Computed values

Compound  Symmetry  System  Theory  Atomic volume [Å³/atom]  experiment
MoPt2-type WPt2  -  -0.75% strain applied along the [100] axis  r2SCAN  15.1  -
K4CdAs2  R-3m  -  PET-OMAD-S (machine-learned potential)  37.4  volume 38.42 Å³/atom (diffraction)
Cs2CaI4  I4/mmm  -  PET-MAD-S 1.6 (machine-learned potential)  51.8  -
aluminum vanadate (AlVO4)  F-43m  -1% (001) biaxial strain  HSE06  20.6  -
LiIBr2  P6_3/mmc  -  PBEsol  30.3  -
TaPd2Al  P4/mmm  +1% biaxial strain in the (001) plane  PET-OMat-S (machine-learned potential)  15.5  -
Ag4Zn2InGa  Cmmm  -  PBEsol  16.6  -
InGa5P5Sb  P3m1  -  GFN1-xTB (tight binding)  23.8  -
CdPt  P4/mmm  -  r2SCAN  17.0  -
PtPdPb4  P4/mmm  -  PBEsol  25.0  -
SrMgAg5  I-4m2  -  HSE06  21.3  -
LuIr  P63/mmc  -2.4% uniaxial strain along [0001]  r2SCAN+D3(BJ)+SOC  21.3  unstrained LuIr (Pm-3m): volume 18.50 Å³/atom (diffraction)
2H-WS2  P63/mmc  -  vdW-DF3-opt2  17.9  volume 17.68 Å³/atom (diffraction)
Mg2ScPd3  P4/mmm  +1.5% strain applied along the [110] axis  r2SCAN+SOC  16.6  -
K2NiF4-type Rb2MgF4  I4/mmm  -  HSE06  16.5  -
27R-SiC  R3m  -2% uniaxial strain along [0001]  r2SCAN  10.2  unstrained SiC (27-layer polytype, R3m): volume 10.34 Å³/atom (diffraction)
Cs4BeAs2  R-3m  -  HSE06  43.7  -
SnSiO4  I-4  -2.4% strain applied along the [100] axis  LDA  15.7  -
Rb2AcYTe4  P2/m  -  TM  39.5  -
B3NP2  Imm2  +3.6% strain applied along the [001] axis  GFN1-xTB (tight binding)  9.9  -
TaCu  Cmcm  -  LDA  14.1  -
Ta2Nb2MoP5  P-6m2  -  r2SCAN  15.6  -
V2GaC  P6_3/mmc  +1.5% (0001) biaxial strain  SevenNet-0 (machine-learned potential)  12.2  -
YAlCl6  C2  -  HSE06+D3  27.1  -
Ca6S5Se  C2/m  at 2 gigapascals  r2SCAN+D3(BJ)-ATM  22.5  -
barium oxide (BaO)  P6_3/mmc  -  HSE06  24.7  -
Al3BP3Sb  P3m1  at 2 gigapascals  PET-OMat-S (machine-learned potential)  19.8  -
LiCuGa2Se2S2  C2  -2.4% biaxial strain in the (010) plane  PBEsol  19.9  -
2H-ScCuO2  P63/mmc  -  r2SCAN  12.8  volume 12.74 Å³/atom (290 K, diffraction)
Hg3MgSe4  R3m  -  vdW-DF3-opt1  28.6  -
RuPtCuAl3  Amm2  -  BEEF-vdW  14.3  -
Cu2ZnSiTe4  I-4  -  r2SCAN  26.6  -